First-principles data

We ran hybrid DFT (HSE06) on orthorhombic LuScAl2O6 [Pmn2_1, orthorhombic] and found that its static dielectric constant κ is 17.3. We ran r²SCAN+rVV10 on monoclinic Cd14SnSe16 [Cm, monoclinic] and found that its static dielectric constant κ is 10.5. In the lab, PbWO4 (I41/a) shows a static permittivity of 21.4 (ceramic, microwave frequency). We ran DFT (r2SCAN) on scheelite-type PbWO4 [I41/a] and found that its static dielectric constant κ is 23.9. Experimentally, LaTaO4 (monoclinic P21/c) has a static permittivity of 21.2 (ceramic, 300 K, infrared reflectivity fit). We ran hybrid DFT (HSE06) on LaTaO4 [C2/c] and found that its static dielectric constant κ is 21.4. In experiments on NdTaO4 (C2/c), the static permittivity is 18.7 (M-type fergusonite, I2/a, ceramic, 300 K, infrared reflectivity fit). We ran r²SCAN0 on fergusonite-type neodymium tantalate and found that its static dielectric constant κ is 17.9. We ran DFT (r2SCAN) on monoclinic ThHf2O6 [P2_1/c, monoclinic] and found that its static dielectric constant κ is 37.6. As measured, Ca3Ga3TaSi2O14 (P321) has a static permittivity of 21.62 (along c, 295 K, free). When Ca3Ga3TaSi2O14 [P321] is calculated with DFT (r2SCAN), the static dielectric constant κ is 23.7. When rhombohedral Mg2ScTaO6 [R3, rhombohedral] is calculated with DFT (r2SCAN), the static dielectric constant κ is 17.8. We ran hybrid DFT (HSE06) on orthorhombic YHfTaO6 [Pna2_1, orthorhombic] and found that its static dielectric constant κ is 22.6. When CeTh6HfO16 [F-43m] is calculated with DFT (r2SCAN), the static dielectric constant κ is 26.1. We ran r²SCAN+rVV10 on monoclinic In2Te2Se [Cc, monoclinic] and found that its static dielectric constant κ is 12.4. When rhombohedral ordered Ba0.5Ca0.5O [R-3m, rhombohedral] is calculated with DFT (r2SCAN), the static dielectric constant κ is 27.3. We ran DFT (r2SCAN) on tetragonal Ba2HfO4 [I4/mmm, tetragonal] and found that its static dielectric constant κ is 29.1. We ran hybrid DFT (HSE06) on LuHfTaO6 [P21/c] and found that its static dielectric constant κ is 19.6. When rhombohedral SrCa2WO6 [R3, rhombohedral] is calculated with hybrid DFT (HSE06), the static dielectric constant κ is 16.6. We ran DFT (r2SCAN) on hexagonal ScGaO3 [P6_3cm, hexagonal] and found that its static dielectric constant κ is 14.8. We ran hybrid DFT (HSE06) on calcite-type AlBO3 [R-3c] and found that its static dielectric constant κ is 8.2. When NdSm2Ta3O12 [P21/c] is calculated with DFT (r2SCAN), the static dielectric constant κ is 36.3. When Sr7PtSn8O24 [P4mm] is calculated with r²SCANh, the static dielectric constant κ is 22.4. We ran hybrid DFT (HSE06) on orthorhombic Ho2MgGeO6 [Pca2_1, orthorhombic] and found that its static dielectric constant κ is 12.0. When orthorhombic Sc2TiO5 [Cmcm, orthorhombic] is calculated with DFT (r2SCAN), the static dielectric constant κ is 21.2. When orthorhombic perovskite scandium aluminate is calculated with r²SCAN0, the static dielectric constant κ is 17.0. We ran DFT (r2SCAN) on Sc2WO6 [P2/c] and found that its static dielectric constant κ is 28.8. We ran hybrid DFT (HSE06) on monoclinic Nd2MgGeO6 [P2_1/c, monoclinic] and found that its static dielectric constant κ is 17.4. When Ra3(AsO4)2 [R-3m] is calculated with DFT (r2SCAN), the static dielectric constant κ is 16.1. We ran DFT (r2SCAN) on Zr3GeO8 [P-43m] and found that its static dielectric constant κ is 20.3. We ran hybrid DFT (HSE06) on double perovskite Sr2CaWO6 [P2_1/c, monoclinic] and found that its static dielectric constant κ is 20.7. We ran DFT (r2SCAN) on pyrochlore Y2Hf2O7 [Fd-3m] and found that its static dielectric constant κ is 35.8. When AcTaO4 [C2/c] is calculated with DFT (r2SCAN), the static dielectric constant κ is 26.2. When La2CoHfO6 [P21/c] is calculated with r²SCAN+U+rVV10, with HSE06's ε∞, the static dielectric constant κ is 24.3. We ran hybrid DFT (HSE06) on trigonal LiCa7V4O12 [P3m1, trigonal] and found that its static dielectric constant κ is 11.8. When orthorhombic Cs4BaCaH8 [Cmmm, orthorhombic] is calculated with DFT (r2SCAN), the static dielectric constant κ is 11.7.